Formula & Space group & Case & Functional & V/N [A^3/atom] & expt. \\
\hline
SrSnO3 & Imma & - & HSE & 13 & SrSnO3 (Pnma): volume 13.13 Å³/atom (diffraction) \\
trinickel phosphide (Ni₃P) & I4̄, #82 & uniaxial strain ε = +1.2% along [001] & MACE-MPA-0 (machine-learned potential) & 11 & unstrained Ni3P (I-4): volume 10.98 Å³/atom (diffraction) \\
Hg₂Cd₂S₃Se & P4/mmm, #123 & - & GGA-PBEsol & 21 & - \\
C₆H₁₂S₂ & P1̄, #2 & - & r²SCAN+D3(BJ) & 10 & - \\
Sc₄SiGeO₁₀ & I4̄m2, #119 & - & GGA-PBEsol & 13 & - \\
SrBi₂TiO₆ & R3, #146 & at 6 GPa & HSE & 14 & - \\
K₂TlBr₃ & Immm, #71 & - & GGA-PBEsol & 35 & - \\
Mg₃Zn₄STe₆ & R3m, #160 & - & MACE-MPA-0 (machine-learned potential) & 30 & - \\
Sn₂Ge₂SeTe₃ & Pm, #6 & - & r²SCAN+rVV10 & 29 & - \\
C₂₄H₁₂Cl₄N₄O₂S₈ & P1̄, #2 & at 2 GPa & HSE06+D3(BJ) & 11 & C24H12Cl4N4O2S8 (P-1) at ambient pressure: volume 13.26 Å³/atom (293 K, diffraction) \\
Ta2Nb2MoP5 & P-6m2 & -1.5% uniaxial strain along [11-20] & GGA-PBEsol & 15 & - \\
TiSHI & R3m, #160 & - & rVV10 & 18 & - \\